titanium orthosilicate [No. 5], (100) biaxial strain, ε = +1.5% | rigid-ion Morse (force field) | volume: 18.7 Å³/atom
Cd3S2Se [C2] | r2SCAN+rVV10 (remark: doubtful) | volume: 21.0 Å³/atom
YGa₃O₆ [No. 146] | GFN1-xTB (tight binding) | volume: 9.9 Å³/atom
Sc₃Ga₂N₅ [No. 166] | PET-OMat-S (machine-learned potential) | volume: 10.8 Å³/atom
MgNiFe4O8 [F-43m] | PET-OMat-S (machine-learned potential) | volume: 10.2 Å³/atom
Hf3W3Sb2 [R32] | PET-MAD-S 1.6 (machine-learned potential) | volume: 18.6 Å³/atom
NiFe [C2/m], -3% uniaxial strain along [010] | PET-OMat-S (machine-learned potential) | volume: 11.0 Å³/atom [experiment: unstrained NiFe (P4/mmm): volume = 11.49 Å³/atom (diffraction)]
D023 zirconium trialuminide [No. 139] | DFT (PBEsol) | volume: 17.1 Å³/atom [experiment: volume = 17.26 Å³/atom (diffraction)]
CSn5 [P3m1] | DFT (PBE) | volume: 29.5 Å³/atom
Zn₂Sn₃O₈ [No. 12], P = 4.5 GPa | PET-OMat-S (machine-learned potential) | volume: 12.5 Å³/atom
NbMo₂WS₈ [No. 187] | PBE+D3(BJ) | volume: 17.6 Å³/atom
WMo [Cmmm] | PET-MAD-S 1.6 (machine-learned potential) | volume: 15.9 Å³/atom
Cd₃HgTe₄ [No. 6] | MACE-MPA-0 (machine-learned potential) | volume: 36.9 Å³/atom
Y2CrNi5 [R3m] | DFT (PBE) | volume: 14.9 Å³/atom
Hf₃SnO₈ [No. 115], P = 12 GPa | PET-OMat-S (machine-learned potential) | volume: 10.8 Å³/atom
Pt₂Ni₂GeSi₃ [No. 6] | DFT (PBE) | volume: 14.2 Å³/atom
MgZn₄O₅ [No. 166], (0001) biaxial strain, ε = -1% | DFT (PBEsol) | volume: 9.6 Å³/atom
CaFeOS [No. 36] | DFT (PBE) | volume: 16.9 Å³/atom [experiment: CaFeOS (P63mc): volume = 17.29 Å³/atom (293 K, diffraction)]
MgPbO₂ [No. 38] | DFT (PBEsol) | volume: 14.1 Å³/atom
Ca₃AsCl₃ [No. 221] | DFT-LDA | volume: 25.5 Å³/atom
La₄FeRu₃Si₄ [No. 121] | DFT (PBEsol) | volume: 20.4 Å³/atom
Fe2Si [P63/mmc], at 3 GPa | MACE-MPA-0 (machine-learned potential) | volume: 11.0 Å³/atom
Ba2SnTiO6 [P4/mmm], +0.5% uniaxial strain along [100] | PET-OMat-S (machine-learned potential) | volume: 13.9 Å³/atom
Hf₂W₃N₅ [No. 187] | PET-OMat-S (machine-learned potential) | volume: 10.9 Å³/atom
HfWTi₂Si₄ [No. 6], ε_[100] = +1.6%, uniaxial | DFT (PBEsol) | volume: 15.0 Å³/atom
MgSnO₂ [No. 99], P = 4 GPa | PET-OMat-S+D3(BJ) (machine-learned potential) | volume: 14.9 Å³/atom
TlGaSeTe [No. 160] | DFT-LDA | volume: 29.0 Å³/atom
ZrMo5N6 [C2/m], +3% biaxial strain in the (010) plane | DFT (PBEsol) | volume: 10.5 Å³/atom
hexagonal barium titanium sulfide [No. 194], ε_[11̄00] = -1%, uniaxial | DFT (PBE) | volume: 23.3 Å³/atom [experiment: unstrained BaTiS3 (P63/mmc): volume = 22.92 Å³/atom (diffraction)]
Rb₄ZnPAs [No. 160] | MACE-MPA-0 (machine-learned potential) | volume: 40.5 Å³/atom
Ga₃AlP₃As [No. 8], ε_[010] = +1.5%, uniaxial | MACE-MPA-0 (machine-learned potential) | volume: 21.7 Å³/atom
Cs₂LiAlH₆ [No. 225] | DFT (PBE) | volume: 15.4 Å³/atom